(10-10)-oriented hexagonal Sc6NiTe2 surface (space group P-62m) | DFT-r2SCAN (remark: on (10−10), next to Sc) | r2SCAN activation energy for dissociation of adsorbed CH4 0.59 eV | kinetic barrier to dissociative adsorption of CH4 gas with the r2SCAN meta-GGA 0.478 eV | DFT-r2SCAN energy of side-by-side CH4 dissociation products -1.48 eV | E_TS(CH4 dissociation, r²SCAN) 0.48 eV
orthorhombic BiTaO4, start: r²SCAN | GW (G0W0@r2SCAN) | calculated E_gap 4.76 eV [expt.: BiTaO4 (phase not stated): band gap 2.6 eV]
Sr3Zr2O7 (space group I4/mmm) | DFT-r2SCAN | B_0 140 GPa
MgPtIn (space group F-43m) | r2SCAN+rVV10 | volume 20.8 Å³/atom
monoclinic InGaO3 (space group C2/m) | DFT-r2SCAN | shear modulus 61 GPa | elastic modulus 163 GPa
(03-2)-oriented triclinic Zr15VO32 surface (space group P1) | DFT-r2SCAN (remark: may be polar) | specific surface energy 1.19 J/m²
tetragonal V2Ru (space group I4/mmm) | r2SCAN+rVV10 | shear modulus 117 GPa | elastic modulus 304 GPa
Bi2O2Te (space group I4/mmm) | r2SCAN, with faces that a learned potential relaxed and DFT didn't | 5 nm particle formation energy from slabs optimized with a machine learning potential rather than DFT -0.862 eV per atom
Hf7VO16 (space group P1) | r2SCAN0 | crystallographic density D_x 9.57 g/cc | E_compound − E_competing phases 29 meV per atom
orthorhombic Mn3Co4Ga (space group Imm2), elements: metals | DFT-r2SCAN | ΔE for the lowest-energy site swap of two unlike atoms -1.09 eV
monoclinic Ti15Sn8GeO48 (space group C2) | r2SCANh | bandgap calculated with spin–orbit coupling (SOC) 3.34 eV | crystallographic density D_x 5.45 g/cc | E_compound − E_competing phases 50 meV per atom
Ruddlesden–Popper Sr3Ti2O7 | HSE06 (on a learned potential's structures, which DFT didn't relax again where its forces were small, with any size correction from that potential's own relaxations, and in HSE06's lattice) | copper interstitial migration energy along the most favorable pathway (HSE06) 0.202 eV
monoclinic Pb2Mg(BO3)2 (space group C2/m) | G0W0 with spin-orbit coupling | calculated E_gap 4.09 eV
(130)-oriented orthorhombic Zr3GeN surface (space group Cmcm) | DFT-r2SCAN (remark: on (130), next to Zr) | r2SCAN activation energy for dissociation of adsorbed H2 0.03 eV | E_TS(H2 dissociation, r²SCAN) -0.33 eV
tetragonal HoFe4Al8 (space group I4/mmm) | DFT-r2SCAN | shear modulus 90 GPa | elastic modulus 216 GPa
tetragonal HgZn3Te4 (space group I-42m) | DFT-HSE06 | calculated E_gap 1.63 eV
tetragonal BaAg2F4 (space group I41/a) | DFT-r2SCAN | volume 17.6 Å³/atom
monoclinic Cu2In2Te3S (space group C2) | DFT-HSE06 | calculated lowest direct bandgap 0.99 eV
(001)-oriented tetragonal TlCu4Te3 surface (space group P4/mmm) | DFT-r2SCAN | E_vac − E_F 3.43 eV
monoclinic Mn16Rh15GaSi16 (space group Cm) | DFT-PBEsol | calculated E_gap 0.00 eV
(100)-oriented monoclinic SrPd3Bi2 surface (space group C2/m) | DFT-r2SCAN | O adsorption energy (r2SCAN) -0.308 eV | OOH adsorption energy using the regularized-restored SCAN (r²SCAN) functional 2.38 eV | E_ads(O) − E_ads(OOH) (r²SCAN) -2.69 eV
LiSr15Cu8Ir8O48 (space group P1) | r2SCAN+U | volume 12.2 Å³/atom
tetragonal La4In2N (space group I4/mmm) | r2SCAN+rVV10 | volume 30.1 Å³/atom
monoclinic Ge2SeS (space group P21/m) | DFT-HSE06 | calculated lowest direct bandgap 1.58 eV [expt.: Ge2SeS (alloy, Pnma): smallest direct gap 1.38 eV (polarised absorption and photoreflectance)]
Ce3Rh2Ge7 (space group C2/m) | DFT-r2SCAN | E_f -0.78 eV per atom
tetragonal MnGe2 (space group I4/mcm) | DFT-r2SCAN | volume 15.2 Å³/atom
tetragonal BaTa4O6 (space group P4/mmm), neutral V_O | r2SCAN with the RPA's correction | RPA-corrected E_f(V_O) 5.88 eV
Zr6C5 (space group C2/m) | DFT-PBEsol | total magnetic moment per atom 0.00 μB per atom
orthorhombic CaYb2O4 (space group Pnma) | DFT-r2SCAN | crystallographic density D_x 8.08 g/cc | E_compound − E_competing phases 40 meV per atom | E_coh per atom 5.86 eV per atom [expt.: density 7.97 g/cm³ (CaFe2O4 type, X-ray density, X-ray diffraction)]
Ta4NiB (space group P4/mcc) | DFT-r2SCAN | total magnetic moment per atom 0.00 μB per atom
monoclinic SbAsSe3 (space group P21/c) | r2SCAN+rVV10 | crystallographic density D_x 5.23 g/cc | E_compound − E_competing phases 19 meV per atom | E_coh per atom 2.99 eV per atom
(210)-oriented cubic Nb3Al2C surface (space group P4132) | DFT-r2SCAN | specific surface energy 2.58 J/m²